{"compound": "AlB2-type titanium diboride", "space_group": "P6/mmm, hexagonal", "system": "biaxial ε_∥ = -4.5%, (0001) plane", "method": "PBEsol", "V/N [Å3/atom]": 7.8, "observed": "unstrained TiB2 (P6/mmm): volume 8.59 Å³/atom (diffraction)"}
{"compound": "cubic beryllium telluride", "space_group": "F4̄3m, cubic", "method": "PBE", "V/N [Å3/atom]": 22.7}
{"compound": "cubic Li₈O₃Te", "space_group": "Pm3̄m, cubic", "method": "PBEsol", "V/N [Å3/atom]": 11.4}
{"compound": "hcp magnesium metal", "space_group": "P6₃/mmc, hexagonal", "method": "SevenNet-0 (machine-learned potential)", "V/N [Å3/atom]": 23.0, "observed": "volume 23.79 Å³/atom (diffraction)"}